Computed values

| Formula | Space group | System | Functional | Remark | Result | measured |
|---|---|---|---|---|---|---|
| B1 samarium monotelluride | - | 4f electrons in the valence | r²SCAN0 | - | Debye temperature θD 195 K | Debye temperature = 151 K (NaCl type, 298 K, diffraction, X-ray Debye-Waller factors) |
| CsYCdSe3 | Cmcm | - | DFT-PBEsol | - | average volume per atom 30 A^3/atom | volume = 30.91 Å³/atom (153 K, diffraction) |
| perovskite calcium stannate | - | - | SCAN | - | bulk modulus B 167 GPa | bulk modulus = 167.2 GPa (powder, ultrasonic interferometry) |
| h-holmium manganite | - | - | r²SCAN+rVV10 | 4f moments left out | local spin moment on Mn 3.16 Bohr magnetons | ordered moment = 3.5 μB (hexagonal YMnO3 type, for Mn, neutron diffraction) |
| InKS2 | #15 | - | vdW-DF2 | - | ΔHf -1.1 eV/atom | - |
| Ca2CuO3 | Immm | - | rVV10, Reuss's bound, as under hydrostatic pressure | - | bulk modulus B 111 GPa | - |
| AlB2-type titanium diboride | - | - | r²SCAN+D4 | - | average volume per atom 8 A^3/atom | volume = 8.59 Å³/atom (diffraction) |
| fluorite-type In2Au | - | - | DFT-PBEsol | - | bulk modulus B 68 GPa | - |
| Mg2GeSe4 | #62 | - | optB88-vdW | - | average volume per atom 24 A^3/atom | - |
| alpha-tin selenide | #62 | - | revPBE+D3 | - | ΔHf -0.5 eV/atom | formation enthalpy = -89.96 kJ/mol |
| Zn2MoO7Se | #4 | - | DFT-HSE06 | - | calculated Eg 5.4 eV | - |
| rhombohedral nickel subsulfide | - | - | optB88-vdW | - | net spin moment 0.0 μB per atom | - |